| Formula | Symmetry | Method | Remark | Result | experiment |
|---|---|---|---|---|---|
| B6Co21In2 | Fm-3m | DFT-r2SCAN | - | maximum local magnetic moment 2.13 μ_B; saturation magnetic polarisation J_s 1.14 T; magnitude of the spin polarisation P at the Fermi energy 53 %; energy change from FM to the most stable non-FM ordering 28 meV per magnetic atom | - |
| BiCo2O6 | P-31m | r2SCAN+U | - | maximum local magnetic moment 0.18 μ_B; saturation magnetic polarisation J_s 0.13 T; magnitude of the spin polarisation P at the Fermi energy 100 %; energy change from FM to the most stable non-FM ordering 17 meV per magnetic atom | - |
| Co2Mn3O8 | Pmn2_1 | r2SCAN+U | - | maximum local magnetic moment 2.58 μ_B; saturation magnetic polarisation J_s 0.27 T; energy change from FM to the most stable non-FM ordering -43 meV per magnetic atom | - |
| L12 MnPd3 | - | DFT-r2SCAN | the magnetic order is undecided | maximum local magnetic moment 4.18 μ_B; saturation magnetic polarisation J_s 0.00 T; magnitude of the spin polarisation P at the Fermi energy 0.00 %; energy change from FM to the most stable non-FM ordering -4 meV per magnetic atom | MnPd3 (I4/mmm): ordered moment 4 μB (for Mn, give or take 0.2, by neutron diffraction, on a polycrystal) |
| CoCsF6 | R-3m | DFT-HSE06 | - | maximum local magnetic moment 1.66 μ_B; saturation magnetic polarisation J_s 0.00 T; energy change from FM to the most stable non-FM ordering 0.0 meV per magnetic atom | - |
| B6Co21Ga2 | Fm-3m | DFT-r2SCAN | - | maximum local magnetic moment 2.09 μ_B; saturation magnetic polarisation J_s 1.08 T; magnitude of the spin polarisation P at the Fermi energy 59 %; energy change from FM to the most stable non-FM ordering 26 meV per magnetic atom | - |
| Cr8O21 | P-1 | DFT-HSE06 | - | maximum local magnetic moment 2.36 μ_B; saturation magnetic polarisation J_s 0.00 T; energy change from FM to the most stable non-FM ordering -10 meV per magnetic atom | - |
| B4Co5Mg2 | Pbam | DFT-r2SCAN | - | maximum local magnetic moment 1.11 μ_B; saturation magnetic polarisation J_s 0.40 T; magnitude of the spin polarisation P at the Fermi energy 46 %; energy change from FM to the most stable non-FM ordering 18 meV per magnetic atom | - |
| Al5Mn3 | I4/mmm | DFT-r2SCAN | - | maximum local magnetic moment 3.16 μ_B; saturation magnetic polarisation J_s 0.29 T; magnitude of the spin polarisation P at the Fermi energy 24 %; energy change from FM to the most stable non-FM ordering -41 meV per magnetic atom | - |
| BaCrN2 | Cmce | DFT-r2SCAN | - | maximum local magnetic moment 1.03 μ_B; saturation magnetic polarisation J_s 0.00 T; magnitude of the spin polarisation P at the Fermi energy 0.00 %; energy change from FM to the most stable non-FM ordering -81 meV per magnetic atom | - |
| EuGa4 | I4/mmm | DFT-r2SCAN | the magnetic order is undecided | maximum local magnetic moment 6.86 μ_B; saturation magnetic polarisation J_s 0.80 T; magnitude of the spin polarisation P at the Fermi energy 36 %; energy change from FM to the most stable non-FM ordering 0.0 meV per magnetic atom | saturation moment per atom 1.4 μB (BaAl4-type tetragonal, single crystal, in a saturating field, 2 K, isothermal magnetisation) |
| Co2FeSi | Fm-3m | DFT-r2SCAN | - | maximum local magnetic moment 3.10 μ_B; saturation magnetic polarisation J_s 1.59 T; magnitude of the spin polarisation P at the Fermi energy 70 % | ordered moment 2.6 μB (L2_1 full Heusler, for Fe, 300 K, XMCD at L2), saturation magnetisation 1.508 T (L21) |
| Ruddlesden–Popper O7Sr3V2 | - | DFT-r2SCAN | the magnetic order is undecided | maximum local magnetic moment 0.81 μ_B; saturation magnetic polarisation J_s 0.16 T; magnitude of the spin polarisation P at the Fermi energy 100 %; energy change from FM to the most stable non-FM ordering 0.0 meV per magnetic atom | - |
| V3Zn | Pm-3n | DFT-r2SCAN | - | maximum local magnetic moment 1.17 μ_B; saturation magnetic polarisation J_s 0.00 T; magnitude of the spin polarisation P at the Fermi energy 0.00 %; energy change from FM to the most stable non-FM ordering -17 meV per magnetic atom | - |
| Fe6Ge2Si | P-62m | DFT-r2SCAN | - | maximum local magnetic moment 2.64 μ_B; saturation magnetic polarisation J_s 1.40 T; magnitude of the spin polarisation P at the Fermi energy 52 %; energy change from FM to the most stable non-FM ordering 50 meV per magnetic atom | - |
| O4VZn2 | Imma | r2SCAN+rVV10 | - | maximum local magnetic moment 0.77 μ_B; saturation magnetic polarisation J_s 0.00 T; energy change from FM to the most stable non-FM ordering -18 meV per magnetic atom | - |
| BFe4Tm | P6/mmm | DFT-r2SCAN | 4f moments left out | maximum local magnetic moment 2.77 μ_B; saturation magnetic polarisation J_s 1.27 T; magnitude of the spin polarisation P at the Fermi energy 8 %; energy change from FM to the most stable non-FM ordering 26 meV per magnetic atom | saturation moment per atom 0.193 μB (CeCo4B type, 4.2 K) |
| F5O7V4 | P1 | r2SCAN+U | - | maximum local magnetic moment 0.63 μ_B; saturation magnetic polarisation J_s 0.00 T; energy change from FM to the most stable non-FM ordering -18 meV per magnetic atom | - |
| FeSn2 | I4/mcm | DFT-r2SCAN | - | maximum local magnetic moment 2.50 μ_B; saturation magnetic polarisation J_s 0.00 T; magnitude of the spin polarisation P at the Fermi energy 0.00 %; energy change from FM to the most stable non-FM ordering -63 meV per magnetic atom | ordered moment 1.7 μB (for Fe, at 5 K) |
| NiO15V9 | P-1 | r2SCAN+U | the magnetic order is undecided | maximum local magnetic moment 1.63 μ_B; saturation magnetic polarisation J_s 0.69 T; magnitude of the spin polarisation P at the Fermi energy 100 %; energy change from FM to the most stable non-FM ordering -13 meV per magnetic atom | - |
| Li8MnO6 | R-3 | DFT-r2SCAN | - | maximum local magnetic moment 2.57 μ_B; saturation magnetic polarisation J_s 0.00 T; energy change from FM to the most stable non-FM ordering -1 meV per magnetic atom | - |
| LaMn2Si2 | I4/mmm | DFT-PBEsol | the magnetic order is undecided | maximum local magnetic moment 1.75 μ_B; saturation magnetic polarisation J_s 0.00 T; magnitude of the spin polarisation P at the Fermi energy 0.00 %; energy change from FM to the most stable non-FM ordering -3 meV per magnetic atom | ordered moment 2.74 μB (for Mn, 4.2 K, neutron powder diffraction), saturation moment per atom 0.616 μB (ThCr2Si2 type, powder, 4.2 K, at 20 kOe, Faraday method) |
| L10-ordered IrMn | - | DFT-r2SCAN | - | maximum local magnetic moment 3.42 μ_B; saturation magnetic polarisation J_s 0.00 T; magnitude of the spin polarisation P at the Fermi energy 0.00 %; energy change from FM to the most stable non-FM ordering -185 meV per magnetic atom | - |
| CaO8V3 | C2/m | r2SCAN+U+rVV10 | the magnetic order is undecided | maximum local magnetic moment 0.77 μ_B; saturation magnetic polarisation J_s 0.07 T; energy change from FM to the most stable non-FM ordering 0.0 meV per magnetic atom | - |